DFT results

formula	symmetry	case	method	remark	result	experiment
cubic YAu5	F-43m	neutral missing yttrium atom, 24 atoms/cell	r2SCAN	-	density of states N(E) averaged over approximately EF ± 0.4 eV 0.402 states/eV per atom	-
rhombohedral SnGe4S2Se3 (11-20) surface	R3m	thickness t = 7.8 Å	HISS	doubtful: the cells may differ in a second way, such as a distortion that only some of them made, so their differences needn't come from the stated change	EA 3.86 eV	-
MoSeTe	P63mc	sheet, 2 layers	HSE06	-	calculated direct band gap 1.073 eV; hole effective mass (harmonic mean over directions) 0.726 m_e	-
orthorhombic La4GaSn3	Pmm2	zinc-on-gallium substitution, 1/4 substitution	r2SCAN	-	density of states N(E) averaged over approximately EF ± 0.4 eV 0.802 states/eV per atom	-
Zr3W3N4	C2	(100) surface, 15.7 Å film	HSE12s	-	calculated band gap 0.00 eV	-
hexagonal RbAlPH	P63mc	silicon-on-phosphorus substitution, 1/18 substitution	HSE06	-	ΔE_sub 2.57 eV	-
tetragonal Ta4Ir	I4/m	-	LDA	-	density of states N(E) averaged over approximately EF ± 0.4 eV 0.659 states/eV per atom	-
tetragonal La2Ag3InAl4	P-4m2	lithium-on-silver substitution (5-fold site), 1/12 substitution	r2SCAN	-	cell length a 4.453 Å; c-axis lattice parameter 11.02 Å; average bond length at the dopant site (5 nearest neighbors) 2.600 Å; relative change in volume per atom 0.006 %	-
MoNi2	-	(001) surface slab, thickness ≈ 8 Å, indexed as {0001} in the underlying hexagonal cell	r2SCAN	-	density of states N(E) averaged over approximately EF ± 0.2 eV 0.859 states/eV per atom	-
tetragonal CoPd3Ni4	I4/mmm	-	SOGGA	-	calculated band gap 0.00 eV	-
tetragonal SnCdSe2 (110) surface	P4/mmm	thickness t = 8.7 Å	MACE-MPA-0 (machine-learned potential)	-	surface energy γ 0.20 J m-2	-
tetragonal RuCo2Cu	P4/mmm	neutral missing ruthenium atom, 32-atom supercell, referenced to the pure elements	r²SCAN+rVV10	-	defect formation enthalpy ΔHf 2.07 eV	-
cubic K2NiF6	Fm-3m	-	LDA	-	formation energy from the elements -2.55 eV per atom	formation enthalpy = -1963 kJ/mol (at 298 K, by solution calorimetry)
tetragonal Cs2PdI2Br4	I4/mmm	-	r²SCAN+D3(BJ)-ATM	-	calculated widest band gap in the vicinity of the Fermi level 0.854 eV; calculated ε(lowest unoccupied) − ε(highest occupied) 0.854 eV	-
monoclinic La2PtSi2	C2/m	neutral hydrogen interstitial, 30-atom supercell, referenced to the pure elements	r²SCAN+SOC	doubtful: it includes the strain energy of another functional's geometry	defect formation enthalpy ΔHf -0.69 eV	-
monoclinic CuZrF6 (100) surface	C2/m	thickness t = 8.6 Å	HSE06	-	calculated band gap 3.15 eV	-
tetragonal YPt2Cu	P4/mmm	neutral hydrogen interstitial, 32-atom supercell, referenced to the pure elements	PBEsol	doubtful	defect formation enthalpy ΔHf 0.46 eV	-
Ti2CoGa	P4/mmm	-	HSE06	-	density of states N(E) averaged over approximately EF ± 0.2 eV 0.491 states/eV per atom; Fermi velocity averaged over the Fermi surface 2.026 10⁵ m/s	-
tetragonal Zr2AgAl	P4/mmm	neutral aluminum interstitial, 32-atom supercell, referenced to the pure elements	r2SCAN	-	defect formation enthalpy ΔHf 1.66 eV	-
rhombohedral In6GaSnP6	R3	two solute atoms far from each other	r2SCAN	-	cell length a 11.06 Å; c-axis lattice parameter 20.73 Å; minimum Sn–Sn separation 7.260 Å	-
ScPd7As2	I4/mmm	-	HISS	-	calculated band gap 0.00 eV	-
ZnAl2O4 spinel	Fd-3m	Se substituting for Zn, 12.5% Se	HISS+SOC	-	calculated widest band gap in the vicinity of the Fermi level 4.601 eV; calculated ε(lowest unoccupied) − ε(highest occupied) 4.601 eV	-
CaAuZn3	-	(100) surface slab, ≈8 Å thick, Au → Ag substitution at the outermost Au sites	PBEsol	-	density of states N(E) averaged over approximately EF ± 0.2 eV 0.455 states/eV per atom	-
tetragonal BaZn2InSn	P4/nmm	-	PET-OMAD-S (machine-learned potential)	-	single-crystal elastic constant C44 7.17 GPa; Hill-averaged Poisson ratio 0.356; aggregate compressional wave velocity VP 3.124 km/s; vt (polycrystal) 1.478 km/s; Debye temperature from elastic constants 170.6 K	-
Ruddlesden-Popper Sr2TiO4	-	selenium-on-oxygen substitution (next to 2 Ti), 1/20 substitution	PBEsol	-	ΔE_sub 6.08 eV	-
SnGe3Si2N8	C2/m	neutral Si-on-Ge antisite (6-fold site), 28-atom cell	HSE06	-	calculated widest band gap in the vicinity of the Fermi level 3.081 eV; calculated ε(lowest unoccupied) − ε(highest occupied) 3.081 eV	-
Be4Sn4P6BiSb	P1	-	PET-OMat-S (machine-learned potential)	-	formation energy from the elements -0.12 eV per atom	-
Mg3Zn2Sn	P4/mmm	(110) surface, 4.7 Å film	r2SCAN	-	WF 3.79 eV	-
orthorhombic InAl3As3Sb	Amm2	neutral indium antisite on the antimony site, 32 atoms/cell	PBEsol	-	calculated ε(lowest unoccupied) − ε(highest occupied) 0.000 eV	-
In7GaSe5S3	Pm	sheet, 2 layers	HSE06+D3(BJ)	-	calculated band gap 1.95 eV	-
trigonal Hf3S2SeTe3	P31m	atomically thin sheet, 1 layer thick	optB88-vdW	-	formation energy from the elements -1.20 eV per atom	-
ScRhCuAl	F-43m	Pd substituting for Rh, 1 in 8	HSEsol	-	density of states N(E) averaged over approximately EF ± 0.4 eV 0.414 states/eV per atom	-